Crystal  Space group  Case  Theory  Volume [Å³/atom]  expt.
Hg8S6TeSe  Pm  -  r²SCAN+D4  27  -
InGaTeS2  Cmc21  -  rVV10  26  -
AuCuZnAl  F-43m  -  mBEEF  14  -
MgPb3SnTe5  R3m  -  DFT (LDA)  31  -
HgP2  P63/mmc  -  optB88-vdW  24  -
RuGa2  Fddd  pressure: 3 GPa  MS2  14  -
Y2HfNbSi2  P-4m2  -  optB88-vdW  22  -
InAlPAs  R3m  -  DFT-r2SCAN  24  -
Cd3Zn3S2Te4  Cm  -  DFT-r2SCAN  28  -
fluorine  Fmmm  pressure: 2 GPa  SevenNet-0+D3(BJ) (machine-learned potential)  14  -
Ca3Hf2ZrN6  C2/m  -  SOGGA  13  -
In5Si  P2/m  -  DFT-PBEsol  24  -
gallium(II) sulfide  R3m  under biaxial strain of +1.5% in the (0001) plane  PET-OMat-S+D3(BJ) (machine-learned potential)  22  unstrained GaS (P63/mmc): volume 21.57 Å³/atom (diffraction)
Sc2TiNbGe2  P-4m2  -  DFT-r2SCAN  19  -
MgZn5Se4Te2  P3m1  -  PET-OMat-S (machine-learned potential)  26  -
HfZrN2  P63/mmc  -  rSCAN  12  -